At the hybrid DFT (HSE06) level, a vanadium-on-Hf substitution in CaHfLa2O6 (space group #146) (1 of 4 replaced) (remark: doubtful: two programs disagree under PBEsol) shows a substitution energy E_sub of 3.21 eV. According to DFT-PBEsol, CMo2NTa2 (space group #164) has a volume per atom of 12.9 Å³/atom. At the HSEsol level, neutral antisite vanadium on the Nb sublattice in CNbV (space group #12) (36-site supercell) shows an average DOS within approximately ±0.4 eV of the Fermi level of 0.337 states/eV per atom. According to hybrid DFT (HSE06), V_Si× (site 4 of 6) in GeSi3 (space group #156) (32-atom host supercell, Ge-rich regime) (remark: doubtful: it includes the strain energy of another functional's geometry) has a formation enthalpy of 3.86 eV. At the EV93 level, Sn4PSe3 (space group I4/mmm) shows an average DOS within approximately ±0.2 eV of the Fermi level of 0.378 states/eV per atom. At the hybrid DFT (HSE06) level, V_Ti× (site 2 of 4) in Sb2Ti8Zn (space group #2) (vs. pure elements, 33 atoms/cell) (remark: doubtful: it includes the strain energy of another functional's geometry) shows a formation enthalpy of 1.62 eV. According to HSE06+D3, a freestanding sheet of S4TeZr (space group #10) (3-layer) has a calculated band gap Eg of 1.64 eV. According to DFT (r2SCAN), AgGa2LiS4 (space group #82) has a lattice parameter along the a axis of 5.665 Å and a unit-cell edge length c of 10.34 Å. At the DFT-PBEsol level, InPd2Th2 (space group #127) shows a calculated band gap Eg of 0.00 eV. At the AM05 level, In_P× (next to 1 P) in GaInP2 (space group #166) (vs. pure elements, 32 atoms/cell) (remark: doubtful: it includes the strain energy of another functional's geometry) shows a formation enthalpy of 1.38 eV. According to HSE12, the (100) surface of Pd3Au3Cu2 (space group Immm) (5.9 Å film) has a calculated band gap Eg of 0.00 eV. According to hybrid DFT (HSE06), AuZr (space group #129) (remark: doubtful: it includes the strain energy of another functional's geometry) has a ΔHf of -0.58 eV per atom. At the hybrid DFT (HSE06) level, a (11-20) slab of BiISr2 (space group #166) (d_slab = 4.9 Å) shows an IP of 4.06 eV. At the SCAN+rVV10 level, a freestanding sheet of Mo4S5Se2Te (space group #6) (2-layer) (remark: doubtful) shows an EA of 3.74 eV. In experiments on AlN (F-43m), the smallest direct gap is 5.93 eV (film, spectroscopic ellipsometry). According to hybrid DFT (HSE06), a (110) slab of AlN (space group #136) (d_slab = 9.4 Å) has a calculated Eg^dir of 3.602 eV. According to DFT (r2SCAN), C_i× in Ag2Cu5Ni (space group #47) (32-site supercell) has a max. displacement of host atoms of 0.392 Å. According to DFT-PBEsol, Pt_Au in AuBiRb2 (space group #63) (1 of 8 replaced) (remark: doubtful: the moment doesn't fit the electron count, so bands are partly filled on this k-mesh) has a calculated largest gap near EF of 0.635 eV and a calculated gap between the highest occupied and lowest unoccupied levels of 0.000 eV. At the r²SCAN+D3(BJ) level, a freestanding sheet of AsP3 (space group #8) (1 layer thick) shows a ΔHf of 0.15 eV per atom. Experimentally, AgCNS (C2/c) has a band gap of 3.4 eV (powder, nanostructure, diffuse reflectance). At the hybrid DFT (HSE06) level, Ge_N in AgCNS (space group #58) (1 of 8 replaced) shows a calculated largest gap near EF of 1.229 eV, a calculated gap between the highest occupied and lowest unoccupied levels of 1.187 eV, a total magnetic moment per cell of 1 μB and a highest spin magnetic moment among all atomic sites of 0.181 μB. At the PET-OMat-S (machine-learned potential) level, Ir_Pt (4-fold site) in AlCa2Pt3Si4 (space group #21) (1 of 9 replaced) shows a substitution energy E_sub of 0.41 eV. At the WC level, Be_Ge (site 2 of 2) in alpha-Ge3N4 (1 of 12 replaced) (remark: doubtful: it includes the strain energy of another functional's geometry) shows a substitution energy E_sub of 1.52 eV. According to DFT (LDA), I_Te in InNi5Te (space group #123) (1 of 4 replaced) has an average DOS within approximately ±0.4 eV of the Fermi level of 0.718 states/eV per atom. According to DFT (LDA), As_S (site 3 of 3) in Pb4S3Se (space group #65) (1 of 12 replaced) (remark: doubtful: it includes the strain energy of another functional's geometry) has a substitution energy E_sub of 1.64 eV. According to DFT-PBEsol, Bi_Sn in Ba2O6SnZr (space group #225) (1 of 4 replaced) (remark: doubtful) has a total magnetic moment per cell of 0.407 μB and a highest spin magnetic moment among all atomic sites of 0.073 μB. At the DFT (r2SCAN) level, a (010) slab of CdMg2S4Zn (space group #8) (d_slab = 9.9 Å) shows a surface energy γ of 0.54 J m-2. At the DFT (r2SCAN) level, Fe_Nb× (site 2 of 5) in FeNb14W (space group #123) (32-site supercell) shows a mean outward relaxation of the nearest neighbours around the defect of -0.072 Å and a max. displacement of host atoms of 0.072 Å. According to vdW-DF3-opt2, B_C in CRhTi2 (space group #166) (1 of 7 replaced) has an average DOS within approximately ±0.4 eV of the Fermi level of 0.701 states/eV per atom. At the DFT-PBEsol level, Mn8FeCoPt6 (space group Fmmm) (remark: not the ground state; doubtful) shows a ΔHf of -0.13 eV per atom. At the hybrid DFT (HSE06) level, a (110) slab of BaLa3 (space group #123) (d_slab = 7.9 Å) shows a calculated band gap Eg of 0.00 eV. At the DFT (LDA) level, a (100) slab of SiV7 (space group #139) (d_slab = 4.2 Å) shows a vacuum work function of 4.82 eV. At the DFT (LDA) level, the (100) surface of Pt3In (space group I4/mmm) (8.1 Å film) shows an average DOS within approximately ±0.2 eV of the Fermi level of 0.828 states/eV per atom. At the r²SCAN+rVV10 level, S_At in At6Fr2LiY (space group #225) (1 of 24 replaced) (remark: doubtful: it includes the strain energy of another functional's geometry) shows a substitution energy E_sub of 1.50 eV.